DFT results

Formula, Symmetry, System, Functional, Remark, Result, experimental value
hafnium nickel silicide (HfNiSi), R3̄m, -, hybrid DFT (HSE06), -, calculated largest energy gap near the Fermi level 0.341 eV; calculated occupied-unoccupied gap 0.341 eV, -
GeSi₆, R3̄m, -, hybrid DFT (HSE06), -, calculated largest energy gap near the Fermi level 1.127 eV; calculated occupied-unoccupied gap 1.127 eV, -
sodium palladium hydride (Na₂PdH₄), I4/mmm, "neutral missing Pd atom (VPd), supercell of 28 atoms", B3LYP, -, calculated largest energy gap near the Fermi level 3.160 eV; calculated occupied-unoccupied gap 3.160 eV, -
magnesium tin zinc oxide (MgSnZn₂O₄), Pmm2, -, DSH, -, calculated largest energy gap near the Fermi level 2.420 eV; calculated occupied-unoccupied gap 2.420 eV, -
scandium silver zirconium selenide (ScAgZrSe₄), Imma, -, DFT (r2SCAN), -, calculated largest energy gap near the Fermi level 0.522 eV; calculated occupied-unoccupied gap 0.522 eV, -
Ga₅Al₂P₅As₂, Cm, "neutral missing P atom (VP) (site 1 of 5), supercell of 28 atoms", hybrid DFT (HSE06), -, calculated largest energy gap near the Fermi level 0.530 eV; calculated occupied-unoccupied gap 0.000 eV, -
potassium silver titanium selenide (K₂Ag₂TiSe₄), C222, "neutral Se on the Ag site (SeAg) (site 2 of 2), supercell of 36 atoms", hybrid DFT (HSE06), -, calculated largest energy gap near the Fermi level 1.712 eV; calculated occupied-unoccupied gap 0.464 eV; total magnetization of the cell 1 μ_B; largest atomic spin magnetic moment 0.213 μ_B, -
rubidium palladium hydride (Rb₂PdH₄), P4₂/mnm, "substitutional Sb on the Pd site (SbPd), substitution level 1/8", hybrid DFT (HSE06), -, calculated largest energy gap near the Fermi level 1.696 eV; calculated occupied-unoccupied gap 1.147 eV; total magnetization of the cell 1 μ_B; largest atomic spin magnetic moment 0.085 μ_B, -
Cs2LiMnO4, Cmc21, "Re substituting for Mn, 1 in 4", DFT (PBEsol), doubtful, calculated largest energy gap near the Fermi level 1.688 eV, -
orthorhombic copper cadmium germanium sulfide, -, -, hybrid DFT (HSE06), -, calculated largest energy gap near the Fermi level 1.734 eV; calculated occupied-unoccupied gap 1.734 eV, band gap = 2.05 eV (orthorhombic)
quartz-type germanium oxide, -, -, r2SCAN+D3(BJ), -, calculated largest energy gap near the Fermi level 4.249 eV; calculated occupied-unoccupied gap 4.249 eV, "band gap = 6.6 eV (hexagonal, quartz type)"
In2TeSe, P-6m2, -, M06-2X, doubtful, calculated largest energy gap near the Fermi level 2.741 eV; calculated occupied-unoccupied gap 2.741 eV, -
Cd₈S₃Se₃Te₂, Pm, -, DD-PBE0, -, calculated largest energy gap near the Fermi level 1.310 eV; calculated occupied-unoccupied gap 1.310 eV, -
sodium indium phosphide (Na₃InP₂), P2₁/c, "substitutional Ge on the In site (GeIn) (site 1 of 2), substitution level 1/8", hybrid DFT (HSE06), -, calculated largest energy gap near the Fermi level 1.166 eV; calculated occupied-unoccupied gap 0.000 eV, "undoped Na3InP2 (P21/c): band gap = 1.37 eV (powder, UV-Vis reflectance)"
tricalcium divanadate (Ca₃V₂O₈), C2/m, "substitutional Mg on the vanadium site (Mg_V), substitution level 1/8", hybrid DFT (HSE06), -, calculated largest energy gap near the Fermi level 2.224 eV; calculated occupied-unoccupied gap 2.224 eV; total magnetization of the cell 3 μ_B; largest atomic spin magnetic moment 0.804 μ_B, "undoped Ca3V2O8 (R3c): optical gap = 3.5 eV (fundamental absorption boundary, optical absorption)"
indium gallium aluminum antimonide (In₂Ga₃AlSb₆), Pm, "substitutional Mg on the Al site (MgAl), substitution level 1/4", hybrid DFT (HSE06), -, calculated largest energy gap near the Fermi level 0.439 eV; calculated occupied-unoccupied gap 0.000 eV, -
3R β-CuCNS, R3m, "Ti substituting for Cu, 1 in 16", DD-RSH-CAM, doubtful, calculated largest energy gap near the Fermi level 2.123 eV, "CuCNS (β, R3m): optical gap = 3.6 eV (p-type, absorption edge at 345 nm, diffuse reflectance)"
sodium silver fluoride (NaAgF₆), R3̄, -, DFT (PBEsol), -, calculated largest energy gap near the Fermi level 1.573 eV; calculated occupied-unoccupied gap 1.573 eV, -
CdHgTe2, P3121, "In substituting for Hg, 1 in 9", hybrid DFT (HSE06), -, calculated largest energy gap near the Fermi level 0.941 eV; calculated occupied-unoccupied gap 0.000 eV, -
rubidium iron oxide (Rb₃FeO₃), C2/m, "substitutional N on the O site (NO) (5-fold site), substitution level 1/12", hybrid DFT (HSE06), -, calculated largest energy gap near the Fermi level 1.825 eV; calculated occupied-unoccupied gap 1.825 eV; total magnetization of the cell 1 μ_B; largest atomic spin magnetic moment 3.850 μ_B, -
strontium tin sulfide (SrSnS₂), Cm, -, hybrid DFT (HSE06), -, calculated largest energy gap near the Fermi level 0.876 eV; calculated occupied-unoccupied gap 0.876 eV, -
LaTaO4, Cmc21, "Te substituting for Ta, 12.5% Te", r2SCANh, -, calculated largest energy gap near the Fermi level 2.112 eV; calculated occupied-unoccupied gap 1.355 eV; total magnetization of the cell 1 μ_B; largest atomic spin magnetic moment 0.153 μ_B, -
rubidium lanthanum chloride (Rb₃LaCl₆), R3̄, "substitutional S on the Cl site (SCl), substitution level 1/18", vdW-DF2, -, calculated largest energy gap near the Fermi level 2.920 eV; calculated occupied-unoccupied gap 0.393 eV, -
ordered AlP₀.₄Sb₀.₆, I4̄m2, -, TPSSh, -, calculated largest energy gap near the Fermi level 1.266 eV; calculated occupied-unoccupied gap 1.266 eV, -
NiBiAsO₅, P1̄, -, DFT (LDA), -, calculated largest energy gap near the Fermi level 0.739 eV; calculated occupied-unoccupied gap 0.739 eV, -
Sn₂PtS₂Se₄, P3m1, -, hybrid DFT (HSE06), -, calculated largest energy gap near the Fermi level 0.761 eV; calculated occupied-unoccupied gap 0.761 eV, -
magnesium platinum oxide (MgPtO₃), R3c, "substitutional Cu on the Mg site (CuMg), substitution level 1/8", hybrid DFT (HSE06), doubtful, calculated largest energy gap near the Fermi level 2.341 eV, -
Ga₇PAs₆, R3m, -, B3LYP, -, calculated largest energy gap near the Fermi level 1.662 eV; calculated occupied-unoccupied gap 1.662 eV, -
Mg3BN3, P63/mmc, -, HSE12s, -, calculated largest energy gap near the Fermi level 2.721 eV; calculated occupied-unoccupied gap 2.721 eV, -
KVCl6, F-43m, "neutral Cl vacancy, 32-atom cell", HSE12s, doubtful, calculated largest energy gap near the Fermi level 1.271 eV; calculated occupied-unoccupied gap 1.271 eV, -
FrHClBr, Pm, "neutral missing Fr atom (VFr), supercell of 32 atoms", hybrid DFT (HSE06), -, calculated largest energy gap near the Fermi level 5.233 eV; total magnetization of the cell 1 μ_B; largest atomic spin magnetic moment 0.112 μ_B, -
BaMnS2O8, R-3, "neutral O vacancy (3-fold site), 36-atom cell", HISS, -, calculated largest energy gap near the Fermi level 6.867 eV; calculated occupied-unoccupied gap 6.867 eV; total magnetization of the cell 15 μ_B; largest atomic spin magnetic moment 4.474 μ_B, -